{"formula": "KGeP", "sg": "R3m", "xc": "PET-OMat-S (machine-learned potential)", "remark": "without LO-TO splitting", "highest phonon wavenumber at q = 0 (without LO–TO splitting) [cm⁻¹]": 342}
{"formula": "La2Co2Ge", "sg": "R-3m", "xc": "MACE-MPA-0 (machine-learned potential)", "remark": "without LO-TO splitting", "highest phonon wavenumber at q = 0 (without LO–TO splitting) [cm⁻¹]": 251}
{"formula": "BaHfPb2O6", "sg": "F-43m", "xc": "MACE-MPA-0 (machine-learned potential)", "remark": "without LO-TO splitting", "highest phonon wavenumber at q = 0 (without LO–TO splitting) [cm⁻¹]": 736}
{"formula": "Sn6SSe4Te", "sg": "P3m1", "xc": "PET-OMat-S (machine-learned potential)", "remark": "without LO-TO splitting", "highest phonon wavenumber at q = 0 (without LO–TO splitting) [cm⁻¹]": 198}
{"formula": "CO2", "sg": "P42/mnm", "case": "at 2 GPa", "xc": "vdW-DF3-opt1", "remark": "without LO-TO splitting", "highest phonon wavenumber at q = 0 (without LO–TO splitting) [cm⁻¹]": 2327, "experimental value": "CO2 (alpha-CO2 (cubic), Pa-3): highest zone-centre phonon 2344 cm⁻¹ (film, 65 K, infrared transmission spectroscopy)"}
{"formula": "YHfTaO6", "sg": "P-31c", "xc": "SevenNet-l3i5 (machine-learned potential)", "remark": "without LO-TO splitting", "highest phonon wavenumber at q = 0 (without LO–TO splitting) [cm⁻¹]": 714}
{"formula": "MgZnGa", "sg": "I4mm", "xc": "PBEsol", "remark": "without LO-TO splitting", "highest phonon wavenumber at q = 0 (without LO–TO splitting) [cm⁻¹]": 253}
{"formula": "HoY2O4I", "sg": "P4/mmm", "xc": "MACE-MPA-0 (machine-learned potential)", "remark": "without LO-TO splitting", "highest phonon wavenumber at q = 0 (without LO–TO splitting) [cm⁻¹]": 550}